cubic AsBaRb in F-43m by MGGAC => calculated minimum direct band gap 1.635 eV
rhombohedral InSY2 in R-3m by DFT-HSE06 => average volume per atom 24.9 Å^3/atom
Mg2LaPd2 in I4/mmm by DFT-r2SCAN => ρλ product along [001] 13.68 10⁻¹⁶ Ω m²
rhombohedral GeSi3 in R-3, (0001) in-plane biaxial strain of +1%, no out-of-plane cell relaxation by DFT-r2SCAN => E_strain 2.396 meV/atom, mean in-plane stress (negative in compression) 2.020 GPa
K3HCl2 in P-3m1 by DFT (LDA) (remark: doubtful: it includes the strain energy of another functional's geometry) => heat of formation -1.49 eV per atom
BaAgAuF6 in C2, +6.75% shear strain between [001] and [010] by DFT-HSE06 (remark: doubtful: the k-points may have missed a band edge, or a crossing of bands) => calculated band gap 2.67 eV
InGaN2 in I-42d, -1% biaxial strain in the (001) plane by r²SCAN0 => calculated band gap 2.44 eV [experiment: In0.5Ga0.5N (alloy, wurtzite, P63mc): band gap = 1.75 eV (film, 295 K, optical absorption)]
Sr2SeI2 in P-3m1, on the lattice of Sr2TeI2 by DFT (LDA) => minimum optical phonon frequency ω_min at the Γ point (imaginary modes negative) 43.43 cm-1
cubic CoGaOsTi in F-43m by SevenNet-0 (machine-learned potential) => G_Hill 42.93 GPa, Hill-averaged Young's modulus 120.4 GPa, single-crystal elastic constant C11 232.4 GPa, single-crystal elastic constant C12 190.5 GPa, single-crystal elastic constant C44 69.08 GPa, Voigt-Reuss-Hill Poisson ratio ν_VRH 0.402
tetragonal Au2BaO4 in I41/a, under uniaxial strain of +2.4% in the [001] direction by BEEF-vdW => average volume per atom 16.2 Å^3/atom [experiment: unstrained Au2BaO4 (I41/a): volume = 15.14 Å³/atom (diffraction)]
rhombohedral AlBP2 in R3m, under uniaxial strain of +1% in the [0001] direction by DFT-PBEsol (remark: without LO-TO splitting) => highest Γ-point phonon frequency 696 cm-1
PtIn2 in Fm-3m, -2.4% biaxial strain in the (111) plane by DFT-PBEsol => electronic DOS in a window of about ±0.2 eV centered on the Fermi energy 0.376 states/eV per atom, mean magnitude of the group velocity on the Fermi surface 11.26 10⁵ m/s, E_strain 11.25 meV/atom, mean in-plane stress (negative in compression) -3.316 GPa
hexagonal CuGeLa3Se7 in P63 by DFT-PBEsol => calculated band gap 1.12 eV [experiment: band gap = 2.0 eV (hexagonal, approximate value)]
In2Al2AsSb3 in Pmm2 by vdW-DF2 (remark: without LO-TO splitting) => highest Γ-point phonon frequency 294 cm-1
CoMoN2 in P63mc by DFT-PBEsol => average volume per atom 9.6 Å^3/atom
tetragonal PdSb3Ti2 in P-4m2 by DFT-PBEsol => minimum optical phonon frequency ω_min at the Γ point (imaginary modes negative) 59.54 cm-1
tetragonal Fe2NiV in P4/mmm, pressure: 2.5 GPa by DFT-PBEsol (remark: doubtful) => calculated band gap 0.00 eV
orthorhombic BaMgP2Sr in Cmc21 by mBEEF (remark: doubtful: it includes the strain energy of another functional's geometry) => heat of formation -1.22 eV per atom
monoclinic Br4K2NaRb in P2/m, (001) in-plane biaxial strain of +3%, no out-of-plane cell relaxation by DFT-r2SCAN => minimum optical phonon frequency ω_min at the Γ point (imaginary modes negative) 33.45 cm-1, ε_∞ (isotropic average) 2.429, long-wavelength refractive index n_∞ averaged over polarisation directions 1.559
orthorhombic AgCsKSb in Ama2 by SCAN (remark: doubtful: it includes the strain energy of another functional's geometry) => heat of formation -0.45 eV per atom
PdRh2 in Immm by DFT-HSE06 => electronic DOS in a window of about ±0.2 eV centered on the Fermi energy 1.201 states/eV per atom, mean magnitude of the group velocity on the Fermi surface 3.769 10⁵ m/s
monoclinic As2Cd2GeP2Si in C2 by r²SCAN+SOC => average volume per atom 23.2 Å^3/atom
ScRuNiIn in F-43m by r²SCAN+rVV10 => electronic DOS in a window of about ±0.2 eV centered on the Fermi energy 0.321 states/eV per atom, mean magnitude of the group velocity on the Fermi surface 3.830 10⁵ m/s
monoclinic MnSn2Te4 in C2/m by rev-vdW-DF2+SOC => calculated band gap 0.00 eV
cubic HgTl in Pm-3m by PET-OMAD-S (machine-learned potential) (remark: without LO-TO splitting) => highest Γ-point phonon frequency 60 cm-1
MgSc2ZrO6 in R3 by DFT-PBEsol => single-crystal elastic constant C33 239.5 GPa, single-crystal elastic constant C44 78.14 GPa, Voigt-Reuss-Hill Poisson ratio ν_VRH 0.299, isotropic aggregate V_P 7.936 km/s, S-wave velocity of the polycrystalline material 4.247 km/s, θ_D from elastic constants 625.0 K
rhombohedral CoO6Sn2Zn in R3 by PBEsol+DMFT => long-time d-shell moment in the paramagnet (maximum over sites) 2.887 Bohr magnetons, largest instantaneous d-shell moment m_inst 2.908 Bohr magnetons
cubic CHf3N3Zr in Pm-3m by DFT-HSE06 => Voigt-Reuss-Hill Poisson ratio ν_VRH 0.208, isotropic aggregate V_P 6.740 km/s, S-wave velocity of the polycrystalline material 4.091 km/s, θ_D from elastic constants 590.1 K
anatase (titania) by DSH => calculated band gap 4.39 eV [experiment: band gap = 3.4 eV]
monoclinic Ag2Br4Cl2Hf in C2/m by DFT-r2SCAN => hole effective mass (harmonic mean over directions) 2.128 m_0
rhombohedral Cd4Se2Te3Zn in R3m by DFT-PBEsol (remark: without LO-TO splitting) => highest Γ-point phonon frequency 215 cm-1
rhombohedral Al3N7Y4 in R3m by DFT-PBEsol => minimum optical phonon frequency ω_min at the Γ point (imaginary modes negative) 68.26 cm-1